Computed values

| Compound | Symmetry | Case | Method | Remark | V/N [Å^3/atom] | expt. |
|---|---|---|---|---|---|---|
| Ga₇P₅Sb₂ | R3m | -1.5% isotropic strain within the (10-10) plane | PBEsol | - | 22 | - |
| C₁₄H₁₂N₂O₄ | P-1 | - | HSE06+D3 | - | 9 | volume = 9.58 Å³/atom (150 K, diffraction) |
| ordered Na₀.₂₅Li₀.₇₅AuBr₂ | R-3m | -1.2% isotropic strain within the (0001) plane | PET-MAD-S 1.6 (machine-learned potential) | - | 27 | - |
| SnGe₅SeTe₅ | Cm | - | r2SCAN | - | 28 | - |
| Sc₂Ag₂Cu₂InSn | P-4m2 | - | PBEsol | - | 17 | - |
| SnGe₂SSe₅ | Cm | +2.4% isotropic strain within the (001) plane | PET-OMat-S+D3(BJ) (machine-learned potential) | doubtful: it relaxed to a cell whose proportions differ from the given one's by over 8% | 23 | - |
| PtFe6Ni7 | P4/mmm | at 1.5 GPa | r2SCAN | - | 11 | - |
| CePtSi | P6₃/mmc | - | vdW-DF2 | - | 23 | - |
| Hf₅C₄O | Immm | - | HSE06 | - | 12 | - |
| TaWSi₃C₅ | P3m1 | - | PET-OMat-S (machine-learned potential) | - | 12 | - |
| K2SF2Cl4 | I4/mmm | - | r2SCAN | - | 23 | - |
| cubic KMnCl₃ | - | at 1 gigapascals | PET-OMat-S (machine-learned potential) | - | 25 | - |
| WPd₃Rh₅ | Imm2 | - | SevenNet-l3i5 (machine-learned potential) | - | 15 | - |
| VTe | Cmcm | -1% biaxial strain in the (001) plane | PBEsol | - | 21 | unstrained VTe (P63/mmc): volume = 20.61 Å³/atom (diffraction) |
| CdZrN₂ | P3m1 | - | PBEsol | - | 14 | - |
| Ga₃B₂As₄Sb | Cm | - | r2SCAN | - | 20 | - |
| Na2AlGaSSe3 | P1 | - | HSE06 | - | 26 | - |
| TaW₃Se₈ | P-6m2 | - | rev-vdW-DF2 | - | 21 | - |
| Hg5SSeTe3 | R3m | -0.8% biaxial strain in the (0001) plane | r2SCAN | - | 32 | - |
| ordered Sr₀.₅Ca₁.₅VO₄ | Amm2 | - | SevenNet-0 (machine-learned potential) | - | 13 | - |
| InGaAsSb | P4/mmm | at 0.5 GPa | HSE06 | - | 23 | - |
| Heusler ZrRu₂Sn | - | - | PET-OMat-S (machine-learned potential) | - | 17 | - |
| LiIn₂S₃I | Cm | - | PBEsol | - | 27 | - |
| ordered SrRhGe₀.₅Si₀.₅ | P4mm | -2% isotropic strain within the (001) plane | r2SCAN | - | 25 | - |